First-principles data

3R-silver indium oxide; HSE06+D3; calculated least direct gap: 2.64 eV; calculated band gap with spin-orbit coupling: 1.69 eV; density: 7.35 g/cm³; energy above competing phases: -10 meV/atom [experiment: smallest direct gap 3.0 eV (3-layer polytype, powder, diffuse reflectance), band gap 1.9 eV (α, delafossite)]
Mg5CdS6 (P31m, No. 157); HSE06; calculated least direct gap: 4.12 eV; calculated band gap with spin-orbit coupling: 4.09 eV